formula & symmetry & case & theory & volume per atom [Å3/atom] & experiment \\
\hline
Ti$_{2}$AlO & #194 & - & r²SCAN & 12.8 & - \\
Sc$_{6}$O & #162 & - & optB88-vdW & 20.5 & - \\
CsRbCaCl$_{4}$ & #107 & (001) biaxial strain, ε = -2.4% & r²SCAN & 33.4 & - \\
paramontroseite vanadium dioxide & - & (001) biaxial strain, ε = +2% & PBEsol & 10.6 & unstrained VO2 (Pnma): volume 11.21 Å³/atom (diffraction) \\